Simulation summary

PET-OMAD-S (machine-learned potential) predicts that AuSn4InSb4 in P2 (at 3 gigapascals) has a volume of 25.2 Å³ per atom.
MACE-MPA-0 (machine-learned potential) gives YNi4GaAl2 in R-3m a bulk modulus of 108 GPa.
DFT-PBEsol predicts that LuInSn2 in P4/nmm (shear strain of +4.5% between the [110] and [001] directions) has a density of states within about 0.2 eV of the Fermi level of 0.452 states/eV per atom, an energy relative to the unstrained cell of 3.405 meV/atom and a shear stress of 0.863 GPa.
DFT-r2SCAN gives Cr4TiC5 in R-3m a density of 5.786 g/cm³, a mean distance to the nearest neighbour of 2.067 Å, a lattice constant a of 2.963 Å, a lattice constant c of 35.77 Å and a mean distance from the Cr site to its 6 nearest neighbours of 2.073 Å.
r2SCAN+D3(BJ) gives WMoSSe3 in Pm (uniaxially strained by +0.8% along [010]) a hole mass (harmonic mean over directions) of 0.832 m_e, an energy relative to the unstrained cell of 0.694 meV/atom and a uniaxial stress, positive in tension of 1.497 GPa.
DFT-r2SCAN predicts that YNiCuZn in R3m (uniaxially strained by +1% along [11-20]) has a density of states within about 0.2 eV of the Fermi level of 0.541 states/eV per atom, a mean Fermi velocity of 5.421 10⁵ m/s, an energy relative to the unstrained cell of 0.599 meV/atom and a uniaxial stress, positive in tension of 1.159 GPa.
DFT-PBEsol gives Ta3PdSi3 in C2/m a volume of 15.1 Å³ per atom.
DFT-HSE06 gives Pt2In in P63/mmc a volume of 16.8 Å³ per atom.
DFT-HSE06 gives MnNiZn2 in I4/mmm (at 3 gigapascals) (remark: doubtful: it relaxed to a cell whose proportions differ from the given one's by over 8%) a volume of 13.2 Å³ per atom.
MACE-MPA-0 (machine-learned potential) gives SrAgSn in P-6m2 a bulk modulus of 37 GPa.
vdW-DF-C09 predicts that Sr3SiSe in Imma (remark: doubtful: the gap is so narrow that the bands may be inverted) has an electron effective mass of 0.16 electron masses.
r2SCAN+rVV10 gives IrTe6Br3 in R-3c an electron effective mass of 0.35 electron masses.
PET-OMat-S (machine-learned potential) gives Hf6Si2BC in C2/m a formation energy of -0.72 eV per atom.
DFT-HSE06 gives Sn2TiO4 in P4_2/mbc ((001) in-plane biaxial strain of +1.5%) a calculated band gap of 2.04 eV. Measurements on unstrained Sn2TiO4 (P42/mbc) find a band gap of 1.5 eV (powder, surface photovoltage spectroscopy).
DFT-PBEsol predicts that Ti5Co6Cu in Immm has a volume of 12.2 Å³ per atom.
MACE-MPA-0 (machine-learned potential) predicts that CaMgPH in P6_3mc has a volume of 18.5 Å³ per atom.
DFT (LDA) predicts that K3In2Br5 in I4/mmm has a calculated band gap of 1.71 eV.
DFT-r2SCAN predicts that Ca2MnSe3 in Cmcm (AFM, alternating (001) planes) has a volume of 25.7 Å³ per atom.
TPSSh gives Mg3ZnPb2S4Se2 in P1 ((001) in-plane biaxial strain of +1.5%) a calculated band gap of 2.60 eV.
DFT-r2SCAN predicts that Ta2IrAl3 in P6_3/mmc has a volume of 15.3 Å³ per atom.
DFT-HSE06 predicts that Mn2B in I4/mcm has a calculated band gap of 0.00 eV. In the lab, Mn2B (phase not stated) shows a band gap of 0 eV (a metal, no gap).
DFT-PBEsol gives ZrTe in P-6m2 (ε = +2.4% along [11-20], all other strain components zero) a density of states within about 0.2 eV of the Fermi level of 0.163 states/eV per atom, a mean Fermi velocity of 2.877 10⁵ m/s, an energy relative to the unstrained cell of 5.551 meV/atom and a uniaxial stress, positive in tension of 3.164 GPa.
DFT-r2SCAN predicts that Ru2Cu7Al3 in I-4m2 has a volume of 12.5 Å³ per atom.
DFT-PBEsol gives NbAgSi2 in P4/nmm a bulk modulus of 162 GPa.